Calculated properties

Crystal	Symmetry	Functional	Remark	ω_max(Γ) [cm-1]	experiment
YAg(SeO4)2	R-3	r2SCAN	has imaginary modes; without LO-TO splitting	956	-
Li2TlPdBr6	P-1	r2SCAN+rVV10	without LO-TO splitting	282	-
RuN2 (ruthenium dinitride)	Pnnm	r2SCAN	without LO-TO splitting	1019	-
cubic lead scandium tantalum oxide	-	r2SCAN	has imaginary modes; without LO-TO splitting	855	highest zone-centre phonon 830 cm⁻¹ (Raman scattering)
BaP2	P21/c	r2SCAN+rVV10	without LO-TO splitting	424	-
ordered CuInSe0.5S1.5	C2	r2SCAN	without LO-TO splitting	310	-
ordered Sr0.8Ca0.2O	I4/m	r2SCAN	without LO-TO splitting	378	-
AgAsO4	C2/c	r2SCAN	without LO-TO splitting	838	-
K2C2O4 (potassium ethanedioate)	Pbam	r2SCAN	without LO-TO splitting	1665	-
Bi3Al5O12	Ia-3d	r2SCAN	without LO-TO splitting	820	-
SrCrSi4O10	P4/ncc	r2SCAN+U	without LO-TO splitting	1282	-
L12 ScPt3	Pm-3m	r2SCAN	without LO-TO splitting	227	-
RbCoF3	Pm-3m	r2SCAN+U	without LO-TO splitting	391	highest zone-centre phonon 372.6 cm⁻¹ (infrared reflectivity fit)
As2Se3	P21/m	r2SCAN+rVV10	has imaginary modes; without LO-TO splitting	264	-
Cs2CeCl6 (dicesium cerium hexachloride)	P-3m1	r2SCAN+rVV10	without LO-TO splitting	291	-
Sr5Ga6O14	P21/c	r2SCAN	without LO-TO splitting	765	-